r2SCAN meta-GGA gives a (110) film of PtLa (thickness t ≈ 13 Å) an electron work function of 3.12 eV.
HISS gives Ni substituting for Al in V6MoAl (Amm2) (1 in 4) a D(E) averaged from about 0.4 eV below to about 0.4 eV above E_F of 0.632 states/eV per atom.
r2SCAN meta-GGA gives Al-site Nb (Nb_Al) in CsCl-type AlRh (1 in every 16 substituted) a D(E) averaged from about 0.4 eV below to about 0.4 eV above E_F of 0.441 states/eV per atom.
DFT-LDA predicts that As-site Se (Se_As) (site 5 of 5) in ordered InP₀.₁₂₅As₀.₈₇₅ (Pmm2, No. 25) (1 in every 14 substituted) (remark: doubtful: it includes the strain energy of another functional's geometry) has an energy of substitution of -0.08 eV.
Experimentally, ZrBa2O4 (I4/mmm) has a = 4.205, c = 13.587 Å (diffraction). HSE06 hybrid DFT gives Ruddlesden-Popper ZrBa₂O₄ a unit-cell edge length a of 4.187 Å, a unit-cell parameter c of 13.42 Å, a crystal density of 6.069 g/cc, an average nearest-neighbour interatomic distance of 2.249 Å and an average distance d_avg from Zr to the 6 nearest atoms of 2.099 Å.
DFT (PBEsol) gives a neutral Pt-on-Pd antisite (Pt_Pd) in Pd₃Pt₃Ti₂ (P6₃/mmc, No. 194) (supercell size: 48 atoms) a D(E) averaged from about 0.4 eV below to about 0.4 eV above E_F of 0.406 states/eV per atom.
DFT (PBEsol) predicts that Rh₃Mn₂In (P4/mmm, No. 123) has an atomic volume of 14.3 Å3/atom.
r2SCAN meta-GGA predicts that ordered Ti₀.₇₅Hf₀.₂₅ (Cmcm, No. 63) has a D(E) averaged from about 0.4 eV below to about 0.4 eV above E_F of 1.089 states/eV per atom.